{"formula": "InB3N4", "sg": "Imm2, orthorhombic", "xc": "PET-OMat-S+D3(BJ) (machine-learned potential)", "remark": "without LO-TO splitting", "maximum zone-center phonon frequency (no LO-TO splitting) [1/cm]": 1610}
{"formula": "Fe2Co2Pd3Ni", "sg": "P2/m", "xc": "EAM (force field)", "remark": "without LO-TO splitting", "maximum zone-center phonon frequency (no LO-TO splitting) [1/cm]": 267}
{"formula": "InAlNSb", "sg": "P3m1, trigonal", "xc": "PET-OMat-S (machine-learned potential)", "remark": "without LO-TO splitting", "maximum zone-center phonon frequency (no LO-TO splitting) [1/cm]": 642}
{"formula": "NaCl-type GaN", "xc": "PET-OMat-S (machine-learned potential)", "remark": "without LO-TO splitting", "maximum zone-center phonon frequency (no LO-TO splitting) [1/cm]": 205, "observed": "GaN (F-43m): highest zone-centre phonon = 552 cm⁻¹"}
{"formula": "hcp Ta", "sg": "P63/mmc, hexagonal", "xc": "EAM (force field)", "remark": "doubtful: it relaxed to a cell whose proportions differ from the given one's by over 8%; without LO-TO splitting", "maximum zone-center phonon frequency (no LO-TO splitting) [1/cm]": 127}
{"formula": "ScAlO3", "sg": "Cm, monoclinic", "xc": "PBEsol", "remark": "without LO-TO splitting", "maximum zone-center phonon frequency (no LO-TO splitting) [1/cm]": 784}
{"formula": "Al2Ru", "sg": "P-3m1", "xc": "revPBE", "remark": "without LO-TO splitting", "maximum zone-center phonon frequency (no LO-TO splitting) [1/cm]": 343}
{"formula": "δ-TaN", "xc": "SevenNet-l3i5 (machine-learned potential)", "remark": "without LO-TO splitting", "maximum zone-center phonon frequency (no LO-TO splitting) [1/cm]": 385}